First-principles data

crystal; space group; case; theory; max. atomic spin moment ms [μB]; experimental value
B2CrGaO6; #148; +2.25% [0001] uniaxial strain, lateral dimensions fixed; AK13; 2.969; -
cobalt titanium oxide CoTiO3; #62; in the MnTiO3 lattice; r2SCAN; 2.662; CoTiO3 (R-3): ordered moment 3.08 μB (for Co, at 1.5 K, by neutron diffraction, on a powder)